First-principles data

DFT-r2SCAN run on Hg3Zn2CdS3Se3 in P31m finished: calculated smallest direct gap = 0.532 eV
DFT (LDA) run on Ga2AlP3 in I-4m2, at 8 GPa finished: calculated band gap Eg = 1.4 eV
GW (G₀W₀@PBE) run on ordered Hf₀.₅Zr₀.₅O₂ in I4̄m2, tetragonal finished: calculated band gap Eg = 5.9 eV
DFT-PBE run on HfTaO4 in P-4m2 finished: formation energy = -2.9 eV/atom
DFT-PBE run on Zr2Nb4C3N3 in P3m1, -2.4% biaxial strain in the (10-10) plane finished: N(E) within ~0.4 eV of EF = 0.276 states/eV per atom, strain energy per atom = 26.56 meV/atom, average of the two in-plane principal stresses (tension taken as positive) = -15.72 GPa
PW91 run on GeWO₅ in I4mm, tetragonal finished: calculated smallest direct gap = 2.106 eV
PET-OMAD-S (machine-learned potential) run on lutetium orthotantalate (LuTaO₄) in P4̄m2, tetragonal finished: cell volume per atom = 11 Å³ per atom [experiment: LuTaO4 (P2/c): volume = 11.92 Å³/atom (diffraction)]
DFT-r2SCAN run on CdKSb in P4/nmm, tetragonal, +1.5% uniaxial deformation along [110] finished: strain energy per atom = 0.782 meV/atom, uniaxial stress (+ tensile, − compressive) = 0.479 GPa
HSE06@PBE run on NbK₃O₈ in I4̄2m, tetragonal finished: calculated band gap Eg = 5.1 eV
DFT-PBE run on ordered Hg₀.₅Zn₀.₅S in P3m1, trigonal, +0.8% uniaxial deformation along [0001] (remark: without LO-TO splitting) finished: top zone-centre optical mode = 303 cm^-1
DFT-PBEsol run on GeSi9 in Cm, +1% uniaxial strain along [010] finished: cell volume per atom = 20 Å³ per atom
DFT-PBE run on trichromium silicide (Cr₃Si) in Pm3̄n, cubic finished: a = 4.511 Å, density ρ = 6.661 g cm⁻³, mean distance to the closest neighbouring atom = 2.322 Å [experiment: a = 4.56 Å, density = 6.4 g/cm³ (cubic, 298 K)]